Calculated properties

formula  space group  system  experiment  method  remark  result
Mg3Ni20B6  Fm-3m  neutral Ni interstitial, 29-atom cell  -  GGA-PBEsol  doubtful  density of states within about 0.4 eV of the Fermi energy 0.675 states/eV per atom
ordered Hf0.5Zr1.5NbN3  P-6m2  neutral vacant Zr site (site 1 of 2), calculated in a cell of 48 atoms  -  r²SCAN  -  density of states within about 0.4 eV of the Fermi energy 0.278 states/eV per atom
Al1 As3 B1 In1  P3m1  -  -  rSCAN  -  density of states within about 0.4 eV of the Fermi energy 0.047 states/eV per atom
V4Co3Ni5Sn4  P-43m  -  -  AM05  -  density of states within about 0.4 eV of the Fermi energy 1.460 states/eV per atom; largest local spin magnetic moment μ_spin 0.000 μB
As1 Li1 Mn1  P4/nmm  -  As1 Li1 Mn1 (tetragonal, antiferromagnetic, P4/nmm): ordered moment 3.72 μB (for Mn, 1.6 K, neutron powder diffraction)  RPBE  not the ground state  density of states within about 0.4 eV of the Fermi energy 0.637 states/eV per atom; degree of spin polarisation around EF -24.77 %; largest local spin magnetic moment μ_spin 1.918 μB
Pt3 S2 Se6 Sn1  P3m1  -  -  PBE+D3(BJ)  doubtful: it relaxed to a cell whose proportions differ from the given one's by over 8%  density of states within about 0.4 eV of the Fermi energy 0.194 states/eV per atom
B2 Nb3  P4/mbm  P-for-B substitution, 1 of 12 replaced  -  r²SCAN  -  density of states within about 0.4 eV of the Fermi energy 0.278 states/eV per atom
Fe4 Gd1 Sc1  F-43m  neutral Gd-on-Sc antisite, calculated in a cell of 24 atoms  -  GGA-PBEsol  not the ground state  density of states within about 0.4 eV of the Fermi energy 1.076 states/eV per atom; degree of spin polarisation around EF -22.02 %; total spin magnetic moment of the cell 57.7 μB; largest local spin magnetic moment μ_spin 6.647 μB
Mo1 Nb1 Se2 Te2  P-6m2  -  -  PBE+D3(BJ)  doubtful  density of states within about 0.4 eV of the Fermi energy 0.468 states/eV per atom
Cu1 P1 Sr1  P6_3/mmc  neutral Cu-on-P antisite, calculated in a cell of 24 atoms  -  r²SCAN  doubtful  density of states within about 0.4 eV of the Fermi energy 0.209 states/eV per atom
C1 N3 Nb2 W2  Pm  -  -  GGA-PBE  -  density of states within about 0.4 eV of the Fermi energy 0.223 states/eV per atom
C5 Ti8  R-3m  neutral interstitial H atom, calculated in a cell of 26 atoms  -  GGA-PBEsol  -  density of states within about 0.4 eV of the Fermi energy 0.472 states/eV per atom
Al2 Ni1 Ti3 Zr3  Amm2  -  -  GGA-PBE  -  density of states within about 0.4 eV of the Fermi energy 1.092 states/eV per atom
ordered NbZr0.5Ti0.5O4  I-42m  -  -  GGA-PBE  doubtful  density of states within about 0.4 eV of the Fermi energy 0.563 states/eV per atom
Al1 C3 Hf2 W2  P-3m1  -  -  GGA-PBE  -  density of states within about 0.4 eV of the Fermi energy 0.331 states/eV per atom
Co1 Ni3 Si8  R-3m  As-for-Si substitution (site 3 of 4), doped with 12.5% arsenic  -  TPSS  -  density of states within about 0.4 eV of the Fermi energy 0.316 states/eV per atom
TaMoN2  P-3m1  -  -  GGA-PBE  -  density of states within about 0.4 eV of the Fermi energy 0.426 states/eV per atom; modulus of rigidity (Hill average) 202.1 GPa; polycrystalline Young's modulus (Hill) 505.2 GPa; C11 527.2 GPa; C12 234.9 GPa; C13 192.6 GPa
A15 trimolybdenum silicide  -  W-for-Mo substitution, doped with 16.7% tungsten  -  GGA-PBEsol  -  density of states within about 0.4 eV of the Fermi energy 0.444 states/eV per atom
C1 Ge6 Si5  P3m1  neutral vacant Ge site (site 2 of 6), calculated in a cell of 36 atoms  -  GGA-PBE  -  density of states within about 0.4 eV of the Fermi energy 0.187 states/eV per atom
2H-tantalum disulfide  -  neutral vacant S site, calculated in a cell of 24 atoms  -  GGA-PBE  doubtful  density of states within about 0.4 eV of the Fermi energy 0.492 states/eV per atom
B2 Fe1 V1  Amm2  -  -  GGA-PBE  -  density of states within about 0.4 eV of the Fermi energy 0.560 states/eV per atom; degree of spin polarisation around EF -7.51 %; largest local spin magnetic moment μ_spin 1.566 μB
Hf1 N2 W1  P-6m2  O-for-N substitution, doped with 25% oxygen  -  GGA-PBE  -  density of states within about 0.4 eV of the Fermi energy 0.401 states/eV per atom
Hf1 O4 V1  I4_1md  -  -  GGA-PBE  -  density of states within about 0.4 eV of the Fermi energy 0.368 states/eV per atom; degree of spin polarisation around EF 97.61 %; largest local spin magnetic moment μ_spin 0.813 μB
In4Te3  R-3m  neutral Te vacancy (site 2 of 2), 28-atom cell  -  GGA-PBEsol  -  density of states within about 0.4 eV of the Fermi energy 0.398 states/eV per atom
ordered Hf0.25Zr0.5Ti0.25N  R3m  Ta-for-Zr substitution (site 1 of 2), doped with 25% tantalum  -  revPBE  -  density of states within about 0.4 eV of the Fermi energy 0.367 states/eV per atom
YTi2Ga4  I4/mmm  Si substituting for Ga, 25% Si  -  GGA-PBE  -  density of states within about 0.4 eV of the Fermi energy 0.696 states/eV per atom
hafnium nitride (HfN)  P6_3/mmc  neutral interstitial O atom, calculated in a cell of 36 atoms  -  GGA-PBEsol  doubtful: the average over energy may be far from the value at the Fermi level itself, and can even change the other way  density of states within about 0.4 eV of the Fermi energy 0.229 states/eV per atom
Au1 Ge1 Li2  F-43m  neutral vacant Li site (next to 4 Au and 4 Li), calculated in a cell of 32 atoms  -  LAK  -  density of states within about 0.4 eV of the Fermi energy 0.257 states/eV per atom
Bi1 Cu3 Sn2  P-3m1  As-for-Sn substitution (site 1 of 2), doped with 25% arsenic  -  GGA-PBEsol  -  density of states within about 0.4 eV of the Fermi energy 0.387 states/eV per atom
Al1 P1 Pt5  P4/mmm  neutral vacant Al site, calculated in a cell of 28 atoms  -  GGA-PBEsol  doubtful  density of states within about 0.4 eV of the Fermi energy 0.349 states/eV per atom
Nb1 S2 Se2 W1  -  neutral vacant W site in a sheet, calculated in a cell of 36 atoms  -  r²SCAN  -  density of states within about 0.4 eV of the Fermi energy 0.486 states/eV per atom
C2 Si1 Ta1  P-4m2  P-for-C substitution, 1 of 16 replaced  -  DFT-LDA  -  density of states within about 0.4 eV of the Fermi energy 0.463 states/eV per atom